First-principles data

PBEsol gives Cd2Sn2S3Se (space group Cm) (on the lattice of Sn2Pb2S3Se) a mean NN distance of 2.666 Å and an average nearest-neighbor distance at the 6-coordinate Cd site of 2.941 Å.

r2SCAN+D3(BJ) gives MgAl2S4 (magnesium thioaluminate) (space group R-3m) (remark: without LO-TO splitting) a highest Γ-point phonon frequency of 601 cm^-1.

PBEsol predicts that InAl2SbAs2 (space group P3m1) (remark: without LO-TO splitting) has a highest Γ-point phonon frequency of 360 cm^-1.

PBEsol predicts that BaSrZn2O4 (space group Pmn2_1) has a bulk modulus of 103 GPa.

r2SCAN gives 2H-BaNiO3 (space group P63/mmc) a lowest optical phonon frequency at Γ (imaginary shown as negative) of 31.83 cm^-1, an average high-frequency dielectric constant of 5.556 and a mean long-wavelength refractive index of 2.357.

PBEsol gives NaLi5Cl3Br3 (space group P1) a static dielectric constant of 4.7.

PBEsol+U predicts that LiCdSBr (space group P3m1) has a theoretical minimum vertical band gap of 1.737 eV.

SCAN+rVV10 predicts that TaRhNi4 (space group F-43m) has a D(E) averaged from about 0.2 eV below to about 0.2 eV above E_F of 1.020 states/eV per atom.

HSE06 predicts that InGeTe2 (space group R-3m) ((0001) plane strained biaxially by -1.5%) (remark: without LO-TO splitting) has a highest Γ-point phonon frequency of 154 cm^-1.

r2SCAN gives MoGa2Al (space group I4/mmm) an ab-plane ρ × λ of 12.56 10⁻¹⁶ Ω m² and a c-axis resistivity scaling figure of merit (ρ_0λ) of 7.506 10⁻¹⁶ Ω m².

PBEsol predicts that Nb3W2Mo (space group Amm2) has a bulk modulus of 245 GPa.

PBEsol predicts that NaIn2I3 (space group Immm) ((010) plane strained biaxially by -3%) (remark: without LO-TO splitting) has a highest Γ-point phonon frequency of 159 cm^-1.

TASK gives Cu2ZnSiS3Te (space group Cm) a theoretical minimum vertical band gap of 1.857 eV.

PBEsol gives Hg3ZnSTe3 (space group R3m) a bulk modulus of 45 GPa.

HSE06 predicts that Sr2Li2HfSe5 (space group C2/m) ((001) plane strained biaxially by -1.5%) has a theoretical minimum vertical band gap of 1.798 eV, a total energy per atom referenced to zero strain of 3.351 meV per atom and a direction-averaged in-plane stress σ_ip (positive for tension) of -1.488 GPa.

HISS predicts that inverse Heusler Fe2CoSi (space group F-43m) ((001) plane strained biaxially by +1.5%) has a theoretical band gap E_g of 0.00 eV.

PBEsol gives Na3LuF6 (space group R3) a bulk modulus of 41 GPa.

r2SCAN predicts that WMo8 (space group I4/mmm) ((100) plane strained biaxially by +2.4%) has a D(E) averaged from about 0.2 eV below to about 0.2 eV above E_F of 0.562 states/eV per atom, a total energy per atom referenced to zero strain of 30.28 meV per atom and a direction-averaged in-plane stress σ_ip (positive for tension) of 12.43 GPa.

PET-OMAD-S (machine-learned potential) predicts that ordered Sn0.6Si0.1Ge0.3 (space group R3m) has a volume per atom of 29.4 A^3/atom.

r2SCAN predicts that MAX-phase Ti2AlN has a phonon-limited basal-plane resistivity at 300 K of 16.14 uOhm cm, a c-axis resistivity due to electron-phonon scattering at 300 K of 24.25 uOhm cm, a dimensionless electron–phonon coupling λ_el-ph of 0.280 and an electronic mean free path at T = 300 K of 8.155 nm. When Ti2AlN (P63/mmc) is measured, the resistivity is 25 μΩ cm (300 K, residual resistivity ratio 8.6) and the resistivity is 25 μΩ cm (MAX phase, 300 K, residual resistivity ratio 8.5).

Tersoff (force field) predicts that BeO (beryllia) (space group P4_2/mnm) ([110] axis strained uniaxially by -2%) has a total energy per atom referenced to zero strain of 4.086 meV per atom and a uniaxial normal stress (compression negative) of -7.163 GPa.

AM05 predicts that RbGe (rubidium germanide) (space group P-62m) has a volume per atom of 47.4 A^3/atom. In experiments on RbGe (P-43n), the volume is 35.92 Å³/atom (296 K, diffraction).

r2SCAN gives In6P5Sb (space group C222) (remark: without LO-TO splitting) a highest Γ-point phonon frequency of 324 cm^-1.

HSE06 gives AuInAg2 (space group P4/mmm) a D(E) averaged from about 0.2 eV below to about 0.2 eV above E_F of 0.237 states/eV per atom.

r2SCAN predicts that NaAcPb2SeS3 (space group Immm) has a Se–neighbour distance averaged over the 6 closest atoms of 3.043 Å.

r2SCAN predicts that RbMgAgTe2 (space group I-4m2) ([001] axis strained uniaxially by -0.5%) has a static dielectric constant of 10.2.

HISS predicts that Ni2B (dinickel boride) (space group I4/mcm) ([001] axis strained uniaxially by +2.4%) (remark: without LO-TO splitting) has a highest Γ-point phonon frequency of 458 cm^-1.

r2SCAN gives Sr2CaInN (space group P4/mmm) a bulk resistivity at room temperature of 73.9 uOhm cm.

r2SCAN gives Ca2Au (space group Cmce) a volume per atom of 34.0 A^3/atom.

HSE06 predicts that RbScMnCl6 (space group P312) has a mass density of 2.388 g/cc, a mean NN distance of 2.597 Å, an a-axis length of 6.596 Å, a c-axis lattice parameter of 7.347 Å and an average nearest-neighbor distance at the 6-coordinate Rb site of 3.335 Å.

r2SCAN+D3(BJ) gives Ag8Ge (space group I4/mmm) a ΔH_f of 0.06 eV/atom.

N12 gives ordered CdSe0.125Te0.875 (space group P-42m) a theoretical minimum vertical band gap of 0.605 eV.